{"formula": "Ga4 Mn3 Re1 Si4", "sg": "I4mm", "xc": "DFT-r2SCAN", "atomic volume [A^3/atom]": 12.5}
{"formula": "Li3SbO4 (lithium orthoantimonate)", "sg": "P-43n", "xc": "DFT-PBEsol", "atomic volume [A^3/atom]": 11.0, "expt.": "Li3SbO4 (P2/c): volume 9.49 Å³/atom (293 K, diffraction)"}